Simulation summary

With MACE-MPA-0 (machine-learned potential), we obtain for Cu3Au-type Pt3Cd (at the lattice parameters of Pt3In) a wavenumber of the lowest-lying optical phonon at the Brillouin zone centre (negative if imaginary) of 87.67 cm⁻¹. With evGW0@r2SCAN, we obtain for ScAgO2 (P63/mmc, #194) a calculated band gap of 3.93 eV. In experiments on ScAgO2 (R-3m), the optical gap is 3.8 eV (powder, diffuse reflectance). Calculations on Hf2Ti3Pt (R-3m, #166) with WC yield a density of states N(E) averaged over approximately EF ± 0.2 eV of 1.305 states/eV per atom. Calculations on antiperovskite tetracobalt nitride with mBEEF yield a formation energy per atom of 0.05 eV atom⁻¹. Calculations on Ba2ScNaO4 (P4/mmm, #123) with DFT (LDA) yield a compression modulus of 78 GPa. With DFT-PBEsol, we obtain for NiPd4Al5 (P4/mmm, #123) an elastic stiffness coefficient c33 of 208.3 GPa, an elastic stiffness coefficient c44 of 95.47 GPa, a ν_VRH of 0.349, a longitudinal acoustic velocity (polycrystalline average) of 5.732 km s⁻¹, a shear sound speed (polycrystalline) of 2.758 km s⁻¹ and a θD^el of 386.5 K. With DFT-r2SCAN, we obtain for InCu (Cmcm, #63) a density of states N(E) averaged over approximately EF ± 0.2 eV of 0.332 states/eV per atom, a mean Fermi speed of 11.01 10⁵ m/s, an unscreened plasma energy averaged over polarisation directions of 8.484 eV and a direction-averaged resistivity scaling figure of merit (ρ0λ) of 8.769 10⁻¹⁶ Ω m². Calculations on Ba2AuCu (R3m, #160) (+2.4% uniaxial deformation along [1-100]) with DFT-r2SCAN yield a volume of 38.7 Å3/atom. With DFT-r2SCAN, we obtain for Ta2Ru (I4/mmm, #139) an elastic stiffness coefficient c13 of 183.6 GPa, an elastic stiffness coefficient c33 of 356.9 GPa, an elastic stiffness coefficient c44 of 112.8 GPa, a ν_VRH of 0.351, a longitudinal acoustic velocity (polycrystalline average) of 4.837 km s⁻¹ and a shear sound speed (polycrystalline) of 2.320 km s⁻¹. Calculations on FePt2In (P4/mmm) with HISS (remark: not the ground state) yield a volume of 16.0 Å3/atom. With PET-MAD-S 1.6+D3(BJ) (machine-learned potential), we obtain for Be2Zn3CdSe3STe2 (P1, #1) a compression modulus of 61 GPa. Calculations on Cu2CdSiSe4 (Pmn21, #31) (+1% uniaxial deformation along [100]) with DFT-HSE06 (remark: without LO-TO splitting) yield a maximum zone-center phonon frequency (no LO-TO splitting) of 426 cm⁻¹. With DFT-PBEsol, we obtain for Rb4HClBr2 (P2/m, #10) (-2% uniaxial deformation along [001]) a volume of 35.5 Å3/atom. Calculations on CdVPd2 (P4/mmm, #123) with DFT-PBEsol yield an elastic stiffness coefficient c13 of 134.3 GPa, an elastic stiffness coefficient c33 of 234.8 GPa, an elastic stiffness coefficient c44 of 84.41 GPa, an unscreened plasma energy averaged over polarisation directions of 5.056 eV, a basal-plane Drude plasma energy ħω_p of 4.929 eV and a c-axis Drude plasma frequency of 5.300 eV. With PET-OMat-S (machine-learned potential), we obtain for Ga3B4As7 (R3m, #160) a wavenumber of the lowest-lying optical phonon at the Brillouin zone centre (negative if imaginary) of 40.35 cm⁻¹, an average lattice thermal conductivity at room temperature of 22.82 W/(m K), a κL perpendicular to c at room temperature of 28.25 W/(m K), a lattice thermal conductivity in the c direction at room temperature of 11.95 W/(m K) and a directionally averaged lattice thermal conductivity at room temperature without isotope scattering of 23.41 W/(m K). Calculations on CoNi3Mn4 (Im-3m, #229) with PET-OMat-S (machine-learned potential) yield a compression modulus of 164 GPa. Calculations on CGe2Si2 (R3m) with r2SCAN-L (remark: doubtful: it includes the strain energy of another functional's geometry) yield a formation energy per atom of 0.41 eV atom⁻¹. Calculations on Sr4PbO5 (I4) with DFT-HSE06 yield a calculated band gap of 3.75 eV. With DFT-r2SCAN, we obtain for Zn2SnSiO6 (R3) (+2.4% biaxial strain in the (11-20) plane) a c of 13.57 angstrom, a mass per unit volume of 6.153 g/cm^3, a mean NN distance of 1.870 angstrom, a shortest bond length from O to its first coordination sphere of 1.777 angstrom, a maximum distance from O to its first-shell neighbors of 2.059 angstrom and an εzz (z normal to the (11-20) plane) of -1.826 %. With DFT-PBEsol, we obtain for zincblende SiGe (4.5 GPa) a Hill shear modulus of 59.50 GPa, a polycrystalline Young's modulus (Hill) of 149.1 GPa, an elastic stiffness coefficient c11 of 158.3 GPa, an elastic stiffness coefficient c12 of 71.67 GPa and an elastic stiffness coefficient c44 of 73.57 GPa. Calculations on Pd5Zn (Cmmm, #65) with PET-OMat-S (machine-learned potential) yield a formation energy per atom of -0.24 eV atom⁻¹. Calculations on CdPdNiIn (F-43m, #216) with DFT-PBEsol yield a compression modulus of 138 GPa. With DFT-PBEsol, we obtain for Au2SbCuIn2 (P-4m2) a volume of 22.0 Å3/atom. With GW (G₀W₀@r2SCAN), we obtain for gallium tantalate (C2/m, #12) (at the lattice parameters of InTaO4) a calculated lowest direct bandgap of 5.634 eV.